First-principles data

| Compound | Space group | Theory | Remark | Result | experimental value |
|---|---|---|---|---|---|
| La₂TiGaO₆ | P4/mmm | MACE-MPA-0 (machine-learned potential) | - | elastic constant C44 81.96 GPa; Poisson's ratio (Hill average) 0.308; longitudinal speed of sound in a polycrystal 6.783 km/s; transverse speed of sound in a polycrystal 3.571 km/s; elastic Debye temperature 517.0 K | - |
| CdZn₂Al₂O₆ | R3m | MACE-MPA-0+D3(BJ) (machine-learned potential) | - | elastic constant C44 32.06 GPa; Poisson's ratio (Hill average) 0.379; longitudinal speed of sound in a polycrystal 6.367 km/s; transverse speed of sound in a polycrystal 2.814 km/s; elastic Debye temperature 421.8 K | - |
| AlNbCo₆ | P4/mmm | SevenNet-l3i5 (machine-learned potential) | - | elastic constant C44 112.8 GPa; Poisson's ratio (Hill average) 0.342; longitudinal speed of sound in a polycrystal 5.844 km/s; transverse speed of sound in a polycrystal 2.863 km/s; elastic Debye temperature 420.1 K | - |
| trigonal tellurium | P3₁21 | CHGNet 0.3.0 (machine-learned potential) | doubtful: it relaxed to a cell whose proportions differ from the given one's by over 8% | elastic constant C44 3.34 GPa; Poisson's ratio (Hill average) 0.417; longitudinal speed of sound in a polycrystal 2.078 km/s; transverse speed of sound in a polycrystal 0.783 km/s; elastic Debye temperature 78.48 K | C44 = 32.7 GPa (trigonal, single crystal, 298 K), Poisson's ratio = 0.33 (hexagonal), longitudinal speed of sound = 2.61 km/s (hexagonal, 293 K), transverse speed of sound = 1.41 km/s (polycrystal, 98% dense, ultrasonic pulse-echo), Debye temperature = 153 K (low-temperature value) |
| In2Ga3AlP6 | P3m1 | GFN1-xTB (tight binding) | - | elastic constant C44 26.31 GPa | - |
| fcc titanium | - | LDA | - | elastic constant C44 55.58 GPa | - |
| InPO3 | R3m | LDA | - | elastic constant C44 -0.36 GPa | - |
| GeSi4C5 | I-4m2 | PET-OMat-S (machine-learned potential) | - | elastic constant C44 216.1 GPa | - |